First-principles data

Calculations on PbCuTe2 [P4/mmm] with DFT-PBE yield a formation energy of 0.05 eV/atom.
Calculations on ordered NbAs$_{0.25}$P$_{0.75}$ [P1] with DFT-r2SCAN (remark: doubtful: it includes the strain energy of another functional's geometry) yield a formation energy of -1.02 eV/atom.
Calculations on PtSb [Fm-3m] with LAK yield a formation energy of -0.30 eV/atom. Experimentally, PtSb (P63/mmc) has a formation enthalpy of -105 kJ/mol (298.15 K, direct synthesis calorimetry).
Calculations on SbPbPO$_6$ [P312] with DFT-PBE yield a formation energy of -1.53 eV/atom.
Calculations on Be15V6Cu8 [Fm-3m] with DFT-PBE yield a formation energy of -0.12 eV/atom.
Calculations on MnPr$_2$BaS$_5$ [I4/mcm] with DFT-PBE yield a formation energy of -2.05 eV/atom.
Calculations on ordered Sn$_3$PbS$_{0.5}$Se$_{2.5}$Te [Pm] with PET-OMat-S (machine-learned potential) yield a formation energy of -0.41 eV/atom.
Calculations on K$_2$N$_2$O$_3$S$_3$ [Pm] with RPBE (remark: doubtful: it includes the strain energy of another functional's geometry) yield a formation energy of -0.33 eV/atom.
Calculations on Mo4S3Se4Te [P3m1] with optB88-vdW yield a formation energy of -0.71 eV/atom.
Calculations on double perovskite barium gadolinium tantalum oxide [I4/m] with PBE+U yield a formation energy of -3.57 eV/atom.
Calculations on NiNa$_2$As$_2$ [Cmcm] with DFT (LDA) yield a formation energy of -0.37 eV/atom.
With PET-OMat-S (machine-learned potential), we obtain for titanium monoaluminide [P4/nmm] a formation energy of -0.19 eV/atom. Measurements on TiAl (δ) find a formation enthalpy of -73.9 kJ/mol.
With DFT-PBE, we obtain for Al$_4$Ni$_2$PtCo [I4/mmm] a formation energy of -0.66 eV/atom.
Calculations on HfZrSi2O8 [Amm2] with SCAN (remark: doubtful: it includes the strain energy of another functional's geometry) yield a formation energy of -2.94 eV/atom.
Calculations on zinc-blende ZnS with DFT-PBE (remark: doubtful: it includes the strain energy of another functional's geometry) yield a formation energy of -0.79 eV/atom. As measured, it has a formation enthalpy of -206 kJ/mol, or -1.068 eV/atom (sphalerite, 298 K).
With PET-MAD-S 1.6 (machine-learned potential), we obtain for WPI [P$\bar{6}$m2] (remark: doubtful: it includes the strain energy of another functional's geometry) a formation energy of 0.38 eV/atom.
With DFT-r2SCAN, we obtain for HfWO$_4$ [Cmmm] (remark: doubtful: it includes the strain energy of another functional's geometry) a formation energy of -2.74 eV/atom.
With MS2, we obtain for Ni$_2$CoPtB$_2$ [Fmm2] (remark: doubtful: it includes the strain energy of another functional's geometry) a formation energy of -0.14 eV/atom.
With DFT-r2SCAN, we obtain for ordered Zr$_{0.2}$Ti$_{0.8}$N [I4/mmm] (remark: doubtful: it includes the strain energy of another functional's geometry) a formation energy of -1.92 eV/atom.
Calculations on zinc-blende beryllium monoxide with DFT-PBE yield a formation energy of -2.73 eV/atom. When BeO (P63mc) is measured, the formation enthalpy is -608 kJ/mol, or -3.15 eV/atom (298 K).
Calculations on InSc5N6 [Cm] with DFT-PBEsol yield a formation energy of -1.61 eV/atom.
Calculations on WNbO$_5$ [I4mm] with DFT (LDA) (remark: doubtful: it includes the strain energy of another functional's geometry) yield a formation energy of -2.53 eV/atom.
Calculations on Mo$_2$CrLiO$_8$ [P$\bar{1}$] with PBE+U yield a formation energy of -2.19 eV/atom.
With MS2, we obtain for Au$_3$NaO$_2$ [P$\bar{3}$m1] (remark: doubtful: it includes the strain energy of another functional's geometry) a formation energy of -0.03 eV/atom.